Computed values

MgZnCdBeSe4 (I-4, #82) by Hartree-Fock -> volume 25.1 Å³ per atom
BAl<sub>6</sub>P<sub>6</sub>As (R3m, #160) by B3LYP -> calculated electronic band gap 1.88 eV
Hf<sub>2</sub>S<sub>2</sub>SeTe (P3m1, #156) by rVV10 -> elastic stiffness c33 43.01 GPa, elastic stiffness c44 10.12 GPa, polycrystalline Poisson's ratio ν (Hill average) 0.241
KIrS<sub>2</sub> (R3m, #160) by PBEsol+SOC -> formation enthalpy -0.78 eV atom⁻¹
TeSe<sub>2</sub> (C2, #5) by SG4 (remark: doubtful: it includes the strain energy of another functional's geometry) -> formation enthalpy 0.04 eV atom⁻¹
Hf<sub>2</sub>CrN<sub>3</sub> (Immm, #71), -0.75% (001) biaxial strain by hybrid DFT (HSE06) -> density of electronic states g(E) within roughly 0.2 eV on either side of the Fermi level 0.169 states/eV per atom, degree of spin polarisation around E<sub>F</sub> -11.46 %, max. atomic spin moment m<sub>s</sub> 2.916 Bohr magnetons, energy difference ΔE with respect to the unstrained lattice 2.030 meV per atom, half-trace of the in-plane stress tensor (compression negative) -4.090 GPa
6H-SiC (P63mc), +3% biaxial strain in the (11-20) plane, other dimensions held by DFT (PBEsol) (remark: without LO-TO splitting) -> top zone-centre optical mode 864 cm⁻¹; vs measured: unstrained SiC (3-layer polytype, F-43m): highest zone-centre phonon 795 cm⁻¹ (Raman)
MgCu (P4/mmm, #123) by r2SCAN-L -> density of electronic states g(E) within roughly 0.4 eV on either side of the Fermi level 0.296 states/eV per atom
SrY<sub>2</sub>Te<sub>4</sub> (P2/m, #10) by DFT (r2SCAN) -> harmonic mean of the directional hole effective masses 0.374 m_0
Cu<sub>2</sub>HgSnSe<sub>2</sub>Te<sub>2</sub> (Fmm2, #42), ε_[010] = -0.5%, uniaxial by DFT (r2SCAN) -> calculated electronic band gap 0.00 eV
Li2O (Fm-3m), +1.6% uniaxial strain along [110] by PBE0 -> calculated E<sub>g</sub> (direct) 7.781 eV
YNbN2 (R-3m) by r2SCAN+SOC -> calculated electronic band gap 0.00 eV
Ba3Ti2S7 (I4/mmm) by HISS (remark: doubtful) -> calculated E<sub>g</sub> (direct) 1.156 eV
SrNiAlGe<sub>2</sub> (I4mm, #107) by hybrid DFT (HSE06) -> calculated electronic band gap 0.00 eV
GaAl2P3 (Imm2) by DFT (PBEsol) -> polycrystalline transverse sound velocity 4.038 km s⁻¹, Debye temperature from elastic constants 489.7 K
TaAl (P-6m2) by hybrid DFT (HSE06) -> formation enthalpy -0.28 eV atom⁻¹; vs measured: TaAl (phase not stated): formation enthalpy -19.2 kcal/mol, or -0.416 eV/atom (298 K)
TaRuFe4 (F-43m) by PBEsol+DMFT -> calculated electronic band gap 0.00 eV
Rb<sub>2</sub>LiIrI<sub>4</sub>Br<sub>2</sub> (C2/m, #12) by DFT (r2SCAN) -> CBM effective mass 0.95 m_0
LaSn<sub>2</sub> (I4<sub>1</sub>/amd, #141) by DFT (r2SCAN) -> density of electronic states g(E) within roughly 0.2 eV on either side of the Fermi level 0.468 states/eV per atom
Au<sub>2</sub>MgZnAs<sub>2</sub> (P-4m2, #115) by GAM (remark: doubtful: it relaxed to a cell whose proportions differ from the given one's by over 8%) -> calculated electronic band gap 0.00 eV
HfMoSi<sub>2</sub>C<sub>4</sub> (P3m1, #156), +1% (0001) biaxial strain by SevenNet-l3i5 (machine-learned potential) -> wavenumber of the lowest-lying optical phonon at the Brillouin zone centre (negative if imaginary) 58.30 cm⁻¹
ZnGaAsO (Pca2<sub>1</sub>, #29) by DFT (PBEsol) (remark: doubtful: the gap is so narrow that the bands may be inverted) -> CBM effective mass 0.06 m_0
CaZrPbO<sub>5</sub> (P-1, #2) by DFT (PBEsol) -> CBM effective mass 0.44 m_0
ordered Ta<sub>5</sub>Mo<sub>0.5</sub>W<sub>0.5</sub> (C2/m, #12), -0.75% (001) biaxial strain by DFT (r2SCAN) -> density of electronic states g(E) within roughly 0.4 eV on either side of the Fermi level 1.070 states/eV per atom, energy difference ΔE with respect to the unstrained lattice 1.671 meV per atom, half-trace of the in-plane stress tensor (compression negative) -2.134 GPa